Computed values

MgMnMo2N4 [#164], Cu_Mg center, 1 in 4
functional: hybrid DFT (HSE06)
remark: doubtful
net spin moment of the cell: 19 μB

NaLiPtH4 [#119]
functional: DFT (r2SCAN)
electron effective mass: 0.55 m_e

CuAl3(110) surface [#123], 5.9 Å film
functional: DFT (PBE)
remark: doubtful: the k-mesh, or the interpolation on it, may be too coarse
density of states within about 0.2 eV of the Fermi level: 0.455 states/eV per atom

alpha-LiAlO2 [R-3m], neutral Al vacancy, 28-atom cell
functional: r2SCAN+D4
calculated widest gap near the Fermi level: 6.966 eV
calculated gap between filled and empty levels: 0.000 eV

zincblende AlP(110) surface, 3.9 Å film
functional: DFT (PBE)
ionization potential: 6.06 eV

InS [I4/mcm]
functional: vdW-DF
volume: 28.8 Å³/atom
measured: InS (Pnnm): volume = 23.29 Å³/atom (diffraction)

Ni3In2Sb2 [C2/m], (001) surface, 14.9 Å film
functional: DFT (r2SCAN)
density of states within about 0.2 eV of the Fermi level: 0.367 states/eV per atom

RuCo6 [#12], Al_Co center (next to 10 Co and 2 Ru), 8.33% Al
functional: DFT (PBEsol)
density of states within about 0.4 eV of the Fermi level: 1.383 states/eV per atom
spin polarisation near the Fermi level: -21.72 %
net spin moment of the cell: 14.29 μB
largest spin moment on one atom: 1.503 μB

TiCrC2 [R-3m], (11-20) surface, 8.8 Å film
functional: BLYP
remark: doubtful: it includes the strain energy of another functional's geometry
surface energy: 2.12 J/m2

Sb2Se2Te [#166], sheet, 2 layers
functional: hybrid DFT (HSE06)
ionization potential: 5.34 eV

hexagonal CdS(11-20) surface, 6.3 Å film
functional: DFT (r2SCAN)
surface energy: 0.46 J/m2

MgZn4S5, (11-20) film, about 8 Å thick (on the ordered crystal's own axes), with Te for the outermost S
functional: PBE+D3(BJ)
ionization potential: 5.61 eV

AlIn2GaTe4 [I222]
functional: DFT (LDA)
remark: doubtful: it includes the strain energy of another functional's geometry
formation energy: -0.15 eV/atom

SnPtS2Se2, sheet
functional: LAK
calculated band gap: 1.14 eV

thortveitite (Sc2Si2O7) [#12], (110) slab, 5.0 Å film
functional: rigid-ion Morse (force field)
surface energy: 1.20 J/m2

Cd3HgS2Se2 [#8]
functional: DFT (PBE)
hole mass (harmonic mean over directions): 0.165 m_e
shear modulus (Hill average): 15.31 GPa
Young's modulus (Hill average): 41.52 GPa
Poisson's ratio (Hill average): 0.356
longitudinal speed of sound in a polycrystal: 3.497 km/s

LuNbO4(001) surface [#4], 16.0 Å film
functional: LAK
electron affinity: 1.23 eV

SnO2 [#61]
functional: DFT (PBEsol)
lattice constant a: 5.496 Å
lattice constant b: 9.658 Å
lattice constant c: 5.756 Å
density: 6.553 g/cm³
mean distance to the nearest neighbour: 2.053 Å
shortest distance between two atoms: 2.045 Å
measured: SnO2 (tetragonal, P42/mnm): density = 7 g/cm³

RuS2 [#58], Co_Ru center, 1 in 8
functional: hybrid DFT (HSE06)
calculated widest gap near the Fermi level: 1.035 eV
calculated gap between filled and empty levels: 1.035 eV
net spin moment of the cell: 1 μB
largest spin moment on one atom: 1.067 μB
measured: undoped RuS2 (Pa-3): band gap = 1.22 eV (single crystal, optical absorption)

beta-Si3N4(0001) surface [#176], 7.3 Å film
functional: PBEsol+D3(BJ)
calculated band gap: 1.86 eV
measured: bulk Si3N4 (amorphous): band gap = 5.0 eV (stoichiometric)

TiIrO4 [#14]
functional: DFT (PBEsol)
formation energy: -1.84 eV/atom

cuprite Cu2O, P_O center, 1 in 8
functional: DFT (PBEsol)
remark: doubtful: the moment doesn't fit the electron count, so bands are partly filled on this k-mesh
net spin moment of the cell: 0.722 μB
largest spin moment on one atom: 0.042 μB

B2 NiGa [#221], Mn_Ni center, 1 in 16
functional: DFT (r2SCAN)
remark: doubtful
net spin moment of the cell: 2.295 μB

PtPBr [#156], V_P^{×} center, 27-atom cell
functional: rev-vdW-DF2
density of states within about 0.4 eV of the Fermi level: 0.356 states/eV per atom